DFT results

## PtTl4 (Im-3m, no. 229), 3 GPa
DFT-LDA results
volume: 25.4 Å^3/atom

## MgMn6Ge6 (P6/mmm, no. 191)
GGA-PBE results
volume: 14.3 Å^3/atom

## CdHg4S5 (R3m, no. 160)
PW91 results
volume: 26.0 Å^3/atom

## SrAl2ZrO6 (R32, no. 155), 8 GPa
rigid-ion Morse (force field) results
volume: 10.0 Å^3/atom

## ScNbO4 (scandium niobate) (Cmmm, no. 65), -2.4% equibiaxial strain in (010)
GGA-PBE results
volume: 11.6 Å^3/atom

## millerite (nickel(II) sulfide)
optB86b-vdW results
volume: 13.6 Å^3/atom
experiment: volume = 14.02 Å³/atom (diffraction)

## Tl2SbBi (P4/mmm, no. 123), uniaxial strain ε = +1% along [001]
DFT-LDA results
volume: 28.7 Å^3/atom

## In2GaAlSe6 (R3, no. 146)
SevenNet-l3i5 (machine-learned potential) results
volume: 24.2 Å^3/atom

## AlB2As3 (Cmc21), at 16 GPa
PET-OMat-S (machine-learned potential) results
volume: 14.8 Å^3/atom

## HfZrSi2O8 (I-4m2, no. 119), +1% equibiaxial strain in (110)
GGA-PBE results
volume: 11.2 Å^3/atom

## B2 NiAl (Pm-3m), -0.8% biaxial strain in the (110) plane
PET-MAD-S 1.6 (machine-learned potential) results
volume: 11.6 Å^3/atom
experiment: unstrained NiAl (Pm-3m): volume = 11.96 Å³/atom (diffraction)

## Co9Pd (Amm2)
GGA-PBE results
volume: 11.4 Å^3/atom

## hcp rhodium
GGA-PBE results
volume: 14.2 Å^3/atom
experiment: Rh (Fm-3m): volume = 13.75 Å³/atom (diffraction)

## Sr3Hf2SnO9 (P4/mmm, no. 123)
MACE-MPA-0 (machine-learned potential) results
volume: 14.1 Å^3/atom

## VMo3C2 (Pc), +1% biaxial strain in the (001) plane
GGA-PBEsol results
volume: 12.0 Å^3/atom

## wurtzite aluminum antimonide
GGA-PBE results
volume: 30.1 Å^3/atom
experiment: AlSb (F-43m): volume = 28.86 Å³/atom (diffraction)